When monoclinic TiBr4 (titanium(IV) bromide) [C2/c, no. 15] (biaxially strained by +2.4% in the (001) plane) is calculated with GGA-PBE, the electron effective mass is 3.55 mₑ. We ran GGA-PBEsol on orthorhombic Cr2NF2Cl [Pmmm, no. 47] and found that its net magnetization is 0.72 μ_B/atom. When Ni [Im-3m] is calculated with GGA-PBEsol, the theoretical density is 9.329 g/cm3, the avg. NN distance rNN is 2.385 Å, the length of lattice vector a is 2.754 Å and the shortest Ni nearest-neighbor distance is 2.385 Å. When Ni (bcc, Im-3m) is measured, a = 2.82 Å (film, for GaAs(001), epitaxial on GaAs(001), grown at 170 K). When Ni (cubic, Fm-3m) is measured, the density is 8.9 g/cm³ (293 K). We ran HSE on marcasite-type osmium diantimonide and found that its theoretical Eg (direct) is 1.341 eV. We ran GGA-PBE on trigonal InBPAs [P3m1, no. 156] and found that its theoretical density is 5.173 g/cm3, its avg. NN distance rNN is 2.186 Å, its length of lattice vector a is 3.192 Å and its average distance from the B site to its 4 nearest neighbors is 1.982 Å. When tetragonal InVO4 (indium orthovanadate) [I-4m2, no. 119] is calculated with revTPSS (remark: doubtful: the gap is so narrow that the bands may be crossed or inverted), the theoretical energy band gap is 0.14 eV. When rhombohedral Mg6ZnO7 (magnesium zinc oxide) [R-3m, no. 166] is calculated with GGA-PBEsol, the theoretical energy band gap is 3.48 eV. When cubic Ba2TiSnO6 (barium titanium tin oxide) [Fm-3m, no. 225] is calculated with rigid-ion Morse (force field) (remark: without LO-TO splitting), the highest-frequency Γ mode without LO–TO splitting is 797 1/cm. We ran GGA-PBE on hexagonal ordered W0.5Mo0.5N [P63/mmc, no. 194] and found that its ΔEf is -0.35 eV atom⁻¹. We ran GW (G0W0@PBE) on ZrPCl [P3m1] (+2.4% biaxial strain in the (0001) plane) and found that its theoretical energy band gap is 2.54 eV. We ran MACE-MPA-0 (machine-learned potential) on orthorhombic Ni3Zn3In2 intermetallic [Pmm2, no. 25] and found that its volume per atom is 14.7 Å³/atom. When Ni2GeSi [Pmn21] is calculated with vdW-DF-cx, the theoretical energy band gap is 0.00 eV. We ran GGA-PBEsol on WMoO6 [P4cc] (-0.5% biaxial strain in the (001) plane) (remark: doubtful) and found that its hole effective mass mh* harmonically averaged over directions is 1.822 mₑ. When a two-dimensional crystal of NiSe (nickel monoselenide) is calculated with LDA, the lowest optical phonon frequency at Γ (imaginary shown as negative) is 82.69 1/cm. When hexagonal NiPdAs (nickel palladium arsenide) [P-62m, no. 189] is calculated with GGA-PBE, the volume per atom is 14.2 Å³/atom. We ran GGA-PBEsol on monoclinic ordered Mg0.5Zn0.5O [Cm, no. 8] (biaxially strained by -1% in the (010) plane) (remark: doubtful) and found that its hole effective mass mh* harmonically averaged over directions is 0.907 mₑ. When tetragonal ordered PtIn1.5Ga0.5 [P-4m2, no. 115] is calculated with MACE-MPA-0 (machine-learned potential), the volume per atom is 21.7 Å³/atom. When rhombohedral YInN2 (yttrium indium nitride) [R-3m, no. 166] is calculated with SCAN, the electron effective mass is 0.20 mₑ. We ran GGA-PBEsol on rhombohedral Co3NiSi4 (cobalt nickel silicide) [R3, no. 146] (remark: doubtful: it includes the strain energy of another functional's geometry) and found that its ΔEf is -0.67 eV atom⁻¹. We ran GGA-PBEsol on hexagonal CaAuAs (calcium gold arsenide) [P63/mmc, no. 194] (biaxially strained by +1% in the (10-10) plane) and found that its volume per atom is 22.1 Å³/atom. When rhombohedral ScY2AlO6 (scandium yttrium aluminum oxide) [R3, no. 146] is calculated with GGA-PBE, the compression modulus is 158 GPa. When tetragonal SiZr2TiO8 [I-4, no. 82] is calculated with GGA-PBEsol, the electron effective mass is 2.23 mₑ. We ran rev-vdW-DF2 on NbWMo2S8 [P3m1] (-0.75% uniaxial strain along [1-100]) (remark: doubtful) and found that its average DOS within approximately ±0.4 eV of the Fermi level is 0.185 states/eV per atom. When Ag2CuGe [P3m1] (at 5 GPa) is calculated with LDA, the volume per atom is 14.7 Å³/atom. We ran r²SCAN on cubic ordered Ga0.5Al0.5Ru [Fm-3m, no. 225] and found that its average DOS within approximately ±0.2 eV of the Fermi level is 0.794 states/eV per atom, its avg. Fermi velocity vF is 5.228 10⁵ m/s, its Hill shear modulus is 112.8 GPa, its Young's modulus (Voigt–Reuss–Hill average) is 290.0 GPa, its single-crystal elastic constant C11 is 341.0 GPa and its single-crystal elastic constant C12 is 166.8 GPa. When tetragonal ZrSF2 [P4/mmm, no. 123] is calculated with r²SCAN, the single-crystal elastic constant C33 is 324.3 GPa, the single-crystal elastic constant C44 is 22.97 GPa, the Voigt-Reuss-Hill Poisson ratio ν_VRH is 0.302, the longitudinal sound velocity vl (polycrystalline) is 7.000 km s⁻¹, the aggregate shear-wave velocity VS is 3.725 km s⁻¹ and the ΘD (elastic) is 447.3 K. When tetragonal TiNbO4 (titanium niobium oxide) [I-4m2, no. 119] is calculated with r²SCAN, the net magnetization is 0.13 μ_B/atom. When rhombohedral ZrTaNb2N4 (zirconium tantalum niobium nitride) [R-3m, no. 166] is calculated with SCAN (remark: doubtful: it includes the strain energy of another functional's geometry), the ΔEf is -1.30 eV atom⁻¹. When trigonal Hf2Zr4CN5 [P3m1, no. 156] is calculated with GGA-PBEsol, the theoretical energy band gap is 0.00 eV. We ran LDA on rhombohedral CuSbTe2 (copper antimony ditelluride) [R3m, no. 160] (under an applied pressure of 6 GPa) and found that its average DOS within approximately ±0.2 eV of the Fermi level is 0.515 states/eV per atom and its avg. Fermi velocity vF is 7.063 10⁵ m/s. We ran revPBE+D3(BJ)-ATM on tetragonal ScPO4 (scandium(III) phosphate) [I-4, no. 82] and found that its volume per atom is 18.9 Å³/atom. Measurements on ScPO4 (I41/amd) find a volume of 10.43 Å³/atom (diffraction). When monoclinic ordered In0.2Ga0.6Al0.2P0.2As0.8 [Cm, no. 8] is calculated with TPSS (remark: doubtful: it includes the strain energy of another functional's geometry), the ΔEf is -0.35 eV atom⁻¹.